the study of a defect (r²SCAN, against HSE06's band edges) predicts that interstitial H in chalcopyrite BeSiN2 in I-42d has an E_form (mid-gap Fermi level, growth conditions favoring the defect) of 1.98 eV.

r²SCAN predicts that the Lu12Zr11PO41N(3 1 0) surface in Cm, no. 8 has an E_surf of 1.29 J/m2.

r²SCAN+rVV10 gives Hf2Be3Bi in R-3m, no. 166 a net spin moment of 0.00 Bohr magnetons per atom.

r²SCAN predicts that RhSn11Ge4O31F in Fmm2, no. 42 has a compression modulus of 210 GPa.

r²SCAN gives Ba2ZnSF4 in Amm2, no. 38 a compression modulus of 62 GPa.

Experiment gives TlInS2 (layered, C2/c) a smallest direct gap of 2.58 eV (10 K, absorption and reflection spectroscopy). HSE gives TlSe-type TlInS2 a theoretical minimum direct energy gap of 1.53 eV, a calculated density of 6.00 g cm⁻³ and a signed distance to the hull of all other phases (positive above) of 26 meV per atom.

r²SCAN+rVV10 gives Pt3AuSb8 in R-3 a net spin moment of 0.00 Bohr magnetons per atom.

Measurements on TlBO2 (P41) find a volume of 15.91 Å³/atom (diffraction). r²SCAN gives TlBO2 in R-3, no. 148 an average volume per atom of 17.0 A^3/atom.

r²SCAN gives Ho2SiO4Te in Pbcm, no. 57 a calculated density of 7.89 g cm⁻³ and a signed distance to the hull of all other phases (positive above) of 32 meV per atom.

r²SCAN predicts that KBaNb5O9 in P4mm, no. 99 has a calculated density of 6.19 g cm⁻³, a signed distance to the hull of all other phases (positive above) of -2 meV per atom, an atomisation energy per atom of 6.49 eV atom⁻¹ and a Fermi-level density of states of 0.19 per eV per atom.

the study of adsorption in HSE06 (starting from r²SCAN's structures) gives the La2Pb5Sn3(0 1 0) surface in Cmmm, no. 65 a HSE06 adsorption energy of O of 1.10 eV.

r²SCAN+rVV10 (on a learned potential's structures, which DFT didn't relax again where its forces were small, with any size correction from that potential's own relaxations) predicts that NdAgCl4 in P4/nbm, no. 125 has a Cl vacancy migration barrier along the lowest-energy path of 0.20 eV.

r²SCAN predicts that Heusler Ru2TaAl in Fm-3m, no. 225 (nonmagnetic calculation) has a calculated density of 11.68 g cm⁻³ and a Fermi-level density of states of 0.011 per eV per atom.

r²SCAN0 predicts that Rb2Ca3Bi2O9 in R32, no. 155 has an average volume per atom of 15.8 A^3/atom.

r²SCAN+rVV10 predicts that CaAlGeN3 in Cc, no. 9 has a calculated density of 4.03 g cm⁻³, a signed distance to the hull of all other phases (positive above) of -9 meV per atom and an atomisation energy per atom of 5.22 eV atom⁻¹.

r²SCAN gives the SiB2S(0 0 1) surface in I-42d, no. 122 (remark: may be polar) an E_surf of 1.52 J/m2.